DFT results

ordered PbSe<sub>0.5</sub>Te<sub>0.5</sub> (space group R-3m) by TPSS -> theoretical electronic band gap 0.63 eV [experiment: PbSe0.5Te0.5 (alloy, Fm-3m): band gap = 0.3 eV (300 K, optical gap)]
ordered Sc<sub>0.375</sub>In<sub>0.375</sub>Al<sub>0.25</sub>N (space group P2/m) by hybrid DFT (HSE06) -> theoretical electronic band gap 3.15 eV